First-principles data

DFT-r2SCAN run on TiAu2 in I4/mmm, nonmagnetic calculation finished: density = 14.55 g/cm^3, cohesive energy per atom = 4.31 eV/atom, density of states at the Fermi level = 0.708 per eV per atom
DFT-r2SCAN run on antiperovskite La3AlN in Pm-3m finished: logarithmic moment ω_log of the Eliashberg spectral function at the r2SCAN level = 13.5 meV, clean-limit London penetration depth (r2SCAN) = 71 nm, coherence length ξ of the defect-free superconductor calculated with the r2SCAN functional = 3490 nm, r2SCAN product λ⟨ω²⟩ of EPC constant and mean square phonon frequency = 137 meV²
r²SCAN+rVV10 run on CaLaMgTaO6 in Pc finished: electron DOS mass = 2.38 m_e, DOS effective mass md* for holes = 12.95 m_e, minimum energy separation to the next conduction band for states near the CBM = 0.15 eV, smallest principal value of the conduction-band effective mass tensor = 1.88 m_e, m*e along the heaviest axis = 4.99 m_e, magnitude of the exchange splitting of the conduction band edge = 0.00 eV
DFT-r2SCAN run on Rh3SnTe5 in P2/m finished: net magnetization = 0.0 μ_B/atom
HSE06+D3 run on CuHg2GaTe4 in I-42m finished: computed energy band gap = 0.8 eV
r²SCANh run on Ca16ZrGe15O48 in P-1 finished: density = 5.16 g/cm^3, ΔE vs. competing phases = 66 meV/atom
the study of adsorption in HSE06 (starting from r²SCAN's structures) run on ThCr2Si2-type BaRh2As2 in I4/mmm, (001) surface finished: HSE06 adsorption energy of H = 0.53 eV, E_ads of CO (HSE06) = -0.389 eV, HSE06 adsorption energy difference E_ads(H) − E_ads(CO) = 0.92 eV
r²SCAN+rVV10 run on Ag2CdSnSe3S in Cm finished: compression modulus = 54 GPa
r²SCAN+rVV10 run on Ruddlesden-Popper Ca4Ti3O10 finished: density = 3.91 g/cm^3, ΔE vs. competing phases = 8 meV/atom, cohesive energy per atom = 6.54 eV/atom
DFT-r2SCAN run on ScNiP in Pnma, interstitial Ni (remark: with the framework broken) finished: interstitial nickel binding energy = -2.64 eV
DFT-r2SCAN run on double perovskite Ca2FeMoO6 finished: max. atomic moment = 3.72 Bohr magnetons, magnetization = 0.41 T, absolute DOS spin polarization at EF = 100 %, energy of the lowest non-ferromagnetic order relative to the ferromagnetic state = 37 meV per magnetic atom; vs measured: ordered moment 4 μB (for Fe, neutron diffraction), saturation moment per atom 0.37 μB (monoclinic double perovskite, ceramic, SQUID magnetometry)
r²SCAN+rVV10 run on rubidium cyanamide (Rb2CN2) in C2/m finished: density = 3.48 g/cm^3, ΔE vs. competing phases = -305 meV/atom, cohesive energy per atom = 4.40 eV/atom
DFT-HSE06 run on Be15CdGe16P32 in P-4 finished: net magnetization = 0.0 μ_B/atom
r²SCAN+rVV10 run on BeZnSn2As4 in I-4, (110) surface finished: specific surface energy = 0.9 J m-2
r²SCAN+rVV10 run on PbSb2O6-type calcium metaantimonate finished: E_f = -2.1 eV/atom
DFT-r2SCAN run on Hf8C4N in R-3m, interstitial B finished: interstitial boron binding energy = 1.63 eV, change in cell volume induced by one extra boron atom = 8.5 Å3, ΔM_tot of the cell on adding one B atom = 0.00 Bohr magnetons
DFT-r2SCAN run on Ba2NbO4 in I4/mmm, V(O)^0 defect, O-rich growth conditions finished: ΔEf = 6.3 eV
r²SCAN+rVV10 run on Al2SbP in I-42d, (110) surface finished: specific surface energy = 0.9 J m-2
DFT-PBEsol run on HoRuGa3 in Pm-3m (remark: 4f levels left out) finished: computed energy band gap = 0.0 eV
r²SCAN+rVV10 run on CaCr4C4 in I4/m, (130) surface finished: vacuum work function = 3.6 eV
DFT-r2SCAN run on TaPd3Pt4 in I4/mmm finished: volume = 15 Å³ per atom
DFT-r2SCAN run on ScCoGa5 in P4/mmm, (112) surface finished: r2SCAN-calculated energy of nondissociative adsorption of H2O = -0.77 eV
r²SCAN+U run on LiLa3MnO7 in P21/m finished: max. atomic moment = 2.50 Bohr magnetons, magnetization = 0.00 T, energy of the lowest non-ferromagnetic order relative to the ferromagnetic state = -5 meV per magnetic atom
DFT-r2SCAN run on lammerite (copper(II) orthoarsenate) finished: volume = 11 Å³ per atom; vs measured: volume 11.37 Å³/atom (diffraction)